With DFT-LDA, we obtain for CoNi2Pt (P2/m) (on the lattice of CoNi2Cu) a calculated VBM–CBM gap of 0.00 eV. Calculations on rosiaite-type lead metaantimonate with DFT (PBEsol) yield a calculated VBM–CBM gap of 1.96 eV. As measured, it has an optical gap of 3.54 eV (taking the edge as indirect, at an unstated temperature, by diffuse reflectance, on a powder). Calculations on B3 magnesium oxide (on the lattice of ZnO) with hybrid DFT (HSE06) yield a calculated VBM–CBM gap of 5.32 eV. In the lab, unstrained MgO (Fm-3m) shows a band gap of 7.8 eV. With HSE06@PBE, we obtain for 10H-zinc sulphide (P63mc) (+1.5% biaxial strain in the (0001) plane, other dimensions held) a calculated VBM–CBM gap of 3.22 eV. In the lab, unstrained ZnS (zincblende, F-43m) shows a band gap of 3.85 eV (19 K, measured value quoted from literature). Calculations on wurtzite aluminum arsenide (P63mc) with hybrid DFT (HSE06) yield a calculated VBM–CBM gap of 2.44 eV. Experiment gives AlAs (F-43m) a band gap of 2.17 eV (300 K, indirect). Calculations on Ba4GaTaO8 (C2/m) (+3.6% uniaxial strain along [100], other dimensions held) with DFT (PBEsol) yield a calculated VBM–CBM gap of 3.16 eV. Calculations on PZO (Amm2) with DFT (r2SCAN) yield a calculated VBM–CBM gap of 3.11 eV. Calculations on Ga4Se3S (P3m1) with GW (G₀W₀@PBE) yield a calculated VBM–CBM gap of 2.08 eV.